Computed values

9 µm thick 3C-BN layer doped at 2 × 10¹⁵ cm⁻³
functional: VASP (PBE)
remark: an upper limit
log10 of the tunneling current at the breakdown voltage: -20 A/cm²

MoS2: monolayer MoS2 with 1 Mo and 2 S removed, structure e1d464
functional: r2SCAN
total energy change from the initial state: -1.02 eV

I1 Ni4 Y4 in Immm
functional: r2SCAN+rVV10
ρ_calc: 6.26 g cm⁻³
atomisation energy per atom: 4.73 eV atom⁻¹
density of states at the Fermi level: 0.524 per eV per atom

wolframite-type MgWO4 in P2/c
functional: rev-vdW-DF2
V/N: 11 Å^3/atom
lab value: volume = 10.98 Å³/atom (diffraction)

Cl2 O1 Ti1 in Imm2, (010) surface plane
functional: r2SCAN+rVV10
E_surf: 0.1 J/m2

Al2 Ca1 Ni4 in P42/mnm
functional: r2SCAN
ρ_calc: 5.55 g cm⁻³
decomposition energy (negative if stable): 129 meV/atom
atomisation energy per atom: 4.30 eV atom⁻¹
density of states at the Fermi level: 0.53 per eV per atom

Cl1 Mo1 Na3 O4 in P4/nmm
functional: r2SCAN
heat of formation: -2.2 eV atom⁻¹

Ti3SnC2 MAX phase in P63/mmc
functional: r2SCAN
V/N: 13 Å^3/atom

Li1 Mg1 Pt1 Sb1 in F-43m
functional: r2SCAN+rVV10
V/N: 17 Å^3/atom

SrZrF6 in R-3m
functional: r2SCAN
net magnetization: 0.0 μ_B/atom

K2 O6 P1 V1 in Cc
functional: r2SCAN
V/N: 17 Å^3/atom
lab value: K2 O6 P1 V1 (P21/c): volume = 16.20 Å³/atom (296 K, diffraction)

Ba5 Cd4 O15 Zn6 in C2/m
functional: r2SCAN
heat of formation: -1.9 eV atom⁻¹

Ba2Y4Rh11 in P-3m1
functional: PBE
net magnetization: 0.0 μ_B/atom

AlPO4 (ATO, 320 K, 3.5 bar)
functional: PBE-D3(BJ)
relative energy (quartz form = 0): 8.06 kJ/mol per T

CdTe, doped with 10^15.8 cm⁻³ As, grown at 1000 °C with anion share 0.3
functional: VASP (PBEsol with hybrid band edges)
log₁₀(p/cm⁻³): 16.89
log₁₀(compensating charge density/cm⁻³): 16.28
thermodynamic supersaturation: -1.20 eV

Cl2 Nb1 S2 in C2/m
functional: HSE06+D3
calculated band-gap energy: 2.4 eV
lab value: band gap = 1.89 eV (single crystal, 298 K, indirect, optical absorption)

ordered Mg0.25Zn0.75Te in Pnma
functional: r2SCAN+rVV10
ρ_calc: 5.09 g cm⁻³
decomposition energy (negative if stable): 43 meV/atom
atomisation energy per atom: 2.73 eV atom⁻¹

Ba2 K2 Na8 O7 in P-3m1
functional: r2SCAN
heat of formation: -1.6 eV atom⁻¹

Si: the Si(001) surface with 2 Br and 2 Si added, structure 978bb5
functional: our DFT code (PBEsol)
total energy change from the initial state: -0.46 eV

C–Si center in Al4Ga32N36
functional: VASP (PBE+U)
level position in the gap, E_t − E_VBM: 0.3794 eV
activation energy for hole capture: 5.76e-05 eV
DLTS peak position: 172 K
electron capture coefficient (radiative): 4.41 10⁻¹³ cm³/s

CeNi2Si2 in I4/mmm
functional: r2SCAN
V/N: 15 Å^3/atom
lab value: volume = 15.49 Å³/atom (diffraction)

Ca3 Ir1 O1 in Pm-3m
functional: r2SCAN
V/N: 20 Å^3/atom

Ac1 In1 Pt1 Sn2 in P4mm
functional: r2SCAN
ρ_calc: 9.77 g cm⁻³
decomposition energy (negative if stable): 8 meV/atom
atomisation energy per atom: 4.38 eV atom⁻¹
density of states at the Fermi level: 0.19 per eV per atom

Ni2 Ra1 Si2 in Cmcm
functional: r2SCAN+rVV10
heat of formation: -0.5 eV atom⁻¹

O6 Se4 Th5 in I4/mmm
functional: r2SCAN
V/N: 18 Å^3/atom

CsIrGe in Cmcm
functional: r2SCAN
ρ_calc: 5.86 g cm⁻³
decomposition energy (negative if stable): -116 meV/atom
atomisation energy per atom: 4.23 eV atom⁻¹
density of states at the Fermi level: 0.30 per eV per atom

LuGaGeO5 in Pbam
functional: r2SCAN
heat of formation: -2.6 eV atom⁻¹

P1 Ru4 Si1 in P21/m
functional: r2SCAN
ρ_calc: 9.69 g cm⁻³
decomposition energy (negative if stable): 25 meV/atom
atomisation energy per atom: 5.97 eV atom⁻¹
density of states at the Fermi level: 0.74 per eV per atom

CsNi4H2Se2 in Cmmm
functional: PBE
ρ_calc: 6.39 g cm⁻³
decomposition energy (negative if stable): 42 meV/atom
atomisation energy per atom: 3.59 eV atom⁻¹
density of states at the Fermi level: 0.84 per eV per atom

As1 Pd2 in P-62m
functional: r2SCAN
V/N: 16 Å^3/atom
lab value: As1 Pd2 (Cmc21): volume = 14.98 Å³/atom (diffraction)

Rh5 S2 Te2 V1 in P4mm
functional: r2SCAN+rVV10
net magnetization: 0.0 μ_B/atom

CdPbP14 in Pnma
functional: r2SCAN
net magnetization: 0.0 μ_B/atom